First-principles data

In2Al3P5 in Imm2; GGA-PBEsol; average volume per atom 22 A^3/atom
cubic TiF in Fm-3m, at a pressure of 10 GPa; PET-OMat-S (machine-learned potential); average volume per atom 11 A^3/atom
tetragonal Zn3Ba2As2O2 in I4/mmm, ε_biax = -3% in the (100) plane; PBEsol+D3; average volume per atom 17 A^3/atom
cubic WLiKCl6 in F-43m; SevenNet-0 (machine-learned potential); average volume per atom 27 A^3/atom
hexagonal close-packed Ru, ε_biax = +2.25% in the (10-10) plane; GGA-PBE; average volume per atom 14 A^3/atom [lab value: unstrained Ru (P63/mmc): volume = 13.55 Å³/atom (diffraction)]
LaGaAl2Sb4 in Cm; r²SCAN; average volume per atom 31 A^3/atom
orthorhombic VTi2ZrC4 in Pmmm; GGA-PBE; average volume per atom 11 A^3/atom
SiGe in Pmma, +2.4% biaxial strain in the (100) plane; Tersoff (force field); average volume per atom 22 A^3/atom
rutile GeO2; PW91; average volume per atom 10 A^3/atom [lab value: volume = 9.22 Å³/atom (diffraction)]
rhombohedral Ni3PtCo3 in R3m, ε_[0001] = +1%, uniaxial; PET-OMat-S (machine-learned potential); average volume per atom 12 A^3/atom
hexagonal AlGaIn2O6 in P-6m2, ε_[0001] = +0.8%, uniaxial; GGA-PBE; average volume per atom 12 A^3/atom
hexagonal AlInN2 in P-6m2, at a pressure of 4 GPa; r²SCAN; average volume per atom 12 A^3/atom